MgZn3O4 in P3m1 was studied in r2SCANh, where its calculated lowest direct bandgap equals 2.579 eV. As measured, MgZn3O4 (alloy, P63mc) has a band gap of 3.83 eV (film, optical absorption). Sb₂PI in P3m1, no. 156 (at 6 GPa) was studied in PBE+D3(BJ), where its atomic volume equals 24.6 Å³/atom.